{"compound": "pyrite-type RuS2", "space_group": "Pa-3", "system": "at 9 GPa", "method": "DFT-r2SCAN", "mean atomic volume [A^3/atom]": 14.2, "observed": "RuS2 (Pa-3) at ambient pressure: volume = 14.72 Å³/atom (diffraction)"}
{"compound": "Cd₂Zr₂P₃Cl₃", "space_group": "C2/m", "method": "PBE+D3(BJ)", "mean atomic volume [A^3/atom]": 22.5}
{"compound": "ZrTi₃NbN₅", "space_group": "I4mm", "method": "DFT-r2SCAN", "mean atomic volume [A^3/atom]": 10.3}
{"compound": "WC-type NbN", "method": "DFT-r2SCAN", "mean atomic volume [A^3/atom]": 11.1, "observed": "volume = 10.44 Å³/atom (diffraction)"}
{"compound": "In₅GaPAs₅", "space_group": "P3m1", "method": "DFT-PBEsol", "mean atomic volume [A^3/atom]": 26.9}
{"compound": "ordered SnS₁.₅Se₀.₅", "space_group": "P3m1", "method": "PBE+D3(BJ)", "mean atomic volume [A^3/atom]": 22.3}
{"compound": "CaPbTi₂O₆", "space_group": "Pmm2", "method": "DFT-PBEsol", "mean atomic volume [A^3/atom]": 12.7}
{"compound": "Ca₂SbPSe₆", "space_group": "Fm3̄m", "method": "DFT-PBE", "mean atomic volume [A^3/atom]": 26.7}
{"compound": "NbNBr", "space_group": "Pmn21", "system": "+1.5% uniaxial strain along [100]", "method": "rev-vdW-DF2", "mean atomic volume [A^3/atom]": 21.6}
{"compound": "Pb₃Ti₂SnO₉", "space_group": "Pm", "system": "biaxially strained by +0.75% in the (001) plane", "method": "LAK", "mean atomic volume [A^3/atom]": 13.6}
{"compound": "LiBeP", "space_group": "P4/nmm", "method": "DFT-r2SCAN", "mean atomic volume [A^3/atom]": 13.2, "observed": "volume = 13.15 Å³/atom (diffraction)"}
{"compound": "BiAlO3", "space_group": "Pmm2", "system": "at 6 GPa", "method": "MACE-MPA-0 (machine-learned potential)", "mean atomic volume [A^3/atom]": 12.2}
{"compound": "RuFe2Pd", "space_group": "P4/mmm", "system": "at 2 GPa", "method": "MACE-MPA-0 (machine-learned potential)", "mean atomic volume [A^3/atom]": 13.5}
{"compound": "MoSnS4", "space_group": "P-4m2", "method": "DFT (LDA)", "mean atomic volume [A^3/atom]": 18.6}
{"compound": "Sc₂Te₂Se", "space_group": "I4̄m2", "method": "DFT (LDA)", "mean atomic volume [A^3/atom]": 27.8}
{"compound": "MgGeN₂", "space_group": "P3m1", "method": "DFT-r2SCAN", "mean atomic volume [A^3/atom]": 11.9}
{"compound": "TaNbO₅", "space_group": "C2/m", "method": "DFT-PBEsol", "mean atomic volume [A^3/atom]": 13.8}
{"compound": "CdSnSTe", "space_group": "R3m", "method": "TPSS", "mean atomic volume [A^3/atom]": 31.4}
{"compound": "ZrMoS₄", "space_group": "P6̄m2", "system": "biaxially strained by -1.6% in the (0001) plane", "method": "DFT (LDA)", "mean atomic volume [A^3/atom]": 18.2}
{"compound": "ordered AlP₀.₅As₀.₅", "space_group": "Cm", "method": "GFN1-xTB (tight binding)", "mean atomic volume [A^3/atom]": 21.4}
{"compound": "ordered Sc₀.₈Al₀.₂N", "space_group": "R3̄m", "method": "DFT-PBEsol", "mean atomic volume [A^3/atom]": 10.6}
{"compound": "MnS", "space_group": "R3̄m", "method": "DFT-PBEsol", "mean atomic volume [A^3/atom]": 16.0, "observed": "MnS (F-43m): volume = 21.95 Å³/atom (diffraction)"}
{"compound": "NaAgGa₂S₄", "space_group": "C2/m", "system": "P = 1 GPa", "method": "DFT-PBEsol", "mean atomic volume [A^3/atom]": 17.6}
{"compound": "Pb₂HgS₂Te", "space_group": "I4mm", "method": "DFT-PBE", "mean atomic volume [A^3/atom]": 29.8}
{"compound": "FeNi3Si8", "space_group": "Cmmm", "method": "DFT-r2SCAN", "mean atomic volume [A^3/atom]": 12.8}
{"compound": "hcp Pt", "method": "DFT-PBE", "mean atomic volume [A^3/atom]": 15.7, "observed": "Pt (Fm-3m): volume = 15.08 Å³/atom (diffraction)"}
{"compound": "Bi₃V₃N₈", "space_group": "Pm", "system": "+1.2% [100] uniaxial strain", "method": "DFT-PBE", "mean atomic volume [A^3/atom]": 17.6}
{"compound": "Ni₂AlO₄", "space_group": "Fd3̄m", "method": "PET-OMat-S (machine-learned potential)", "mean atomic volume [A^3/atom]": 9.8}
{"compound": "MnP₂FeO₆", "space_group": "R3", "system": "biaxially strained by -0.5% in the (0001) plane", "method": "MACE-MPA-0 (machine-learned potential)", "remark": "doubtful: it relaxed to a cell whose proportions differ from the given one's by over 8%", "mean atomic volume [A^3/atom]": 18.8}
{"compound": "WCr₂B₃", "space_group": "Cmcm", "method": "DFT-PBEsol", "mean atomic volume [A^3/atom]": 8.9}
{"compound": "YTaO4", "space_group": "P-4m2", "system": "at 9 GPa", "method": "optB88-vdW", "mean atomic volume [A^3/atom]": 11.0, "observed": "YTaO4 (P2/c) at ambient pressure: volume = 12.22 Å³/atom (diffraction)"}
{"compound": "HfSnSe4", "space_group": "P-3m1", "system": "-0.8% biaxial strain in the (0001) plane", "method": "PBE+D3(BJ)", "mean atomic volume [A^3/atom]": 24.7}